rev-vdW-DF2 run on tetragonal FeSe (No. 129) (remark: doubtful) finished: mean atomic volume = 18.2 Å3/atom; vs experiment: volume 19.68 Å³/atom (293 K, diffraction)
PET-MAD-S 1.6 (machine-learned potential) run on Na2SO4-V, +1% [100] uniaxial strain finished: mean atomic volume = 12.5 Å3/atom; vs experiment: unstrained Na2SO4 (Fddd): volume 12.67 Å³/atom (diffraction)
PET-MAD-S 1.6 (machine-learned potential) run on TaNb2VO10 (Pm) finished: mean atomic volume = 13.5 Å3/atom
PBE+D3(BJ) run on orthorhombic MoW2NbS8 (No. 25), +2% isotropic strain within the (010) plane finished: mean atomic volume = 18.2 Å3/atom
GGA-PBE run on trigonal ordered W0.5Mo0.5N (No. 164), +1% isotropic strain within the (0001) plane finished: mean atomic volume = 10.3 Å3/atom
MACE-MPA-0 (machine-learned potential) run on Si3GeO8 (C2/m) finished: mean atomic volume = 8.5 Å3/atom
PBE+D3 run on hexagonal InTe (No. 194), -1.2% isotropic strain within the (0001) plane finished: mean atomic volume = 36.6 Å3/atom; vs experiment: unstrained InTe (Fm-3m): volume 29.22 Å³/atom (diffraction)
GGA-PBEsol run on orthorhombic VThB4 (No. 65) finished: mean atomic volume = 10.7 Å3/atom
rigid-ion Morse (force field) run on MgNiFe4O8 (R3m) finished: mean atomic volume = 10.1 Å3/atom
GGA-PBEsol run on tetragonal PdCoMn2 (No. 123), -1% [001] uniaxial strain finished: mean atomic volume = 12.8 Å3/atom
PET-OMat-S+D3(BJ) (machine-learned potential) run on hexagonal Nb2SrBa3O9 (No. 194), -1.5% isotropic strain within the (0001) plane finished: mean atomic volume = 16.6 Å3/atom; vs experiment: unstrained Nb2SrBa3O9 (P63/mmc): volume 16.33 Å³/atom (diffraction)
r²SCAN+rVV10 run on cubic Bi2Rb (No. 227) finished: mean atomic volume = 36.7 Å3/atom